First-principles data

cubic protactinium silicide Pa$_{3}$Si (Pm-3m) | r²SCAN | volume 21.9 Å³/atom
Hg1 Rb2 Sn1 Te4 (I-42m) | r²SCAN+rVV10 | volume 35.8 Å³/atom; vs experimental value: volume 35.31 Å³/atom (100 K, diffraction)
rhombohedral antimony triselenide (R-3m) | r²SCAN+rVV10 | volume 27.2 Å³/atom; vs experimental value: Sb2Se3 (Pnma): volume 27.09 Å³/atom (diffraction)
Ag2ZnSiTe4 (I-4) | r²SCAN | volume 29.9 Å³/atom
monoclinic strontium bismuth scandium oxide Sr$_{2}$BiScO$_{6}$ (P2$_{1}$/c) | r²SCAN | volume 13.8 Å³/atom
rhombohedral cesium beryllium chloride CsBeCl$_{3}$ (R3m) | r²SCAN+rVV10 | volume 28.2 Å³/atom
α-silver orthovanadate | HSE | volume 15.4 Å³/atom; vs experimental value: volume 14.55 Å³/atom (153 K, diffraction)
AgCd7 (P-6m2) | GGA-PBEsol | volume 19.9 Å³/atom
RbHS3 (P21) | r²SCAN+rVV10 | volume 24.1 Å³/atom
cubic Ta-V compound TaV$_{3}$ (Fm-3m) | GGA-PBEsol | volume 14.2 Å³/atom
WC-type tantalum mononitride | r²SCAN | volume 10.8 Å³/atom; vs experimental value: volume 10.78 Å³/atom (diffraction)
orthorhombic La-Sn-Bi compound La$_{5}$Sn$_{2}$Bi$_{2}$ (Cmce) | GGA-PBEsol | volume 32.7 Å³/atom